| Formula | Space group | Case | experiment | Theory | Remark | Result |
|---|---|---|---|---|---|---|
| monoclinic silver palladium fluoride Ag2PdF4 | P21/c, No. 14 | - | - | r2SCAN | - | me* 1.64 m_0 |
| AgSe2O5 | P-1 | Cd substituting for Ag, 1 in 4 | - | LDA | doubtful: it includes the strain energy of another functional's geometry | energy of substitution -1.97 eV |
| rhombohedral CdCN2 | R-3m, No. 166 | Mn dopant on a Cd site (MnCd), 6.25% Mn doping | - | DSH | - | calculated width of the largest electronic gap close to EF 4.398 eV; calculated electronic gap between occupied and empty levels 4.398 eV; M_tot per cell 5 μ_B; largest atomic spin magnetic moment 4.586 μ_B |
| tetragonal intermetallic NiAuSn4 | P4/mmm, No. 123 | (101) face, slab thickness = 7.4 Å | - | r2SCAN | - | electron work function 4.27 eV |
| Ni8Al | I4/mmm | (001) surface, 7.0 Å film | - | HISS | - | calculated bandgap 0.00 eV |
| L12 YPd3 | Pm-3m | - | formation enthalpy -316 kJ/mol (direct synthesis calorimetry) | LDA | doubtful: it includes the strain energy of another functional's geometry | ΔHf -0.87 eV/atom |
| indium chloride InCl3 | - | Y dopant on an In site (YIn) in a sheet, substitution level 1/8 | - | HSE03 | - | ionisation energy 9.05 eV |
| tetragonal intermetallic Ti3VMn4 | P4/mmm, No. 123 | neutral vanadium-on-Mn antisite (8-fold site), 32-atom host supercell, chemical potentials taken from the elemental phases | - | MS1 | doubtful: it includes the strain energy of another functional's geometry | formation energy 0.42 eV |
| tetragonal PrTeCl | P4/nmm, No. 129 | - | - | MS0 | - | net magnetic moment μ 0.67 μB per atom |
| orthorhombic intermetallic Ba2ZnBi2 | Cmc21, No. 36 | - | - | EV93 | - | calculated bandgap 0.17 eV |
| tetragonal ordered SrS0.2Se0.8 | I4/mmm, No. 139 | (100) face, slab thickness = 4.4 Å | - | r2SCAN | - | E_surf 0.70 J/m2 |
| orthorhombic thallium silver aluminum fluoride Tl3AgAl2F10 | Pmm2, No. 25 | - | - | rev-vdW-DF2 | - | mean atomic volume 19.1 Å3/atom |
| Ti5Mn4Cu | P4/mmm | (110) surface, 4.2 Å film | - | r2SCAN | doubtful | E_surf 1.87 J/m2 |
| cubic intermetallic YIn7 | Fm-3m, No. 225 | neutral In-on-Y antisite (InY), 32-atom supercell, Y-rich conditions | - | MACE-MPA-0 (machine-learned potential) | - | formation energy 2.29 eV |
| orthorhombic intermetallic Co3IrAl2Ga2 | Pmmm, No. 47 | - | - | PET-OMat-S (machine-learned potential) | - | polycrystalline transverse sound velocity 2.872 km s⁻¹; θD^el 413.1 K |
| gallium antimonide GaSb | - | Zr dopant on a Ga site (ZrGa), substitution level 1/16 | - | TASK | - | M_tot per cell 1.001 μ_B; largest atomic spin magnetic moment 0.677 μ_B |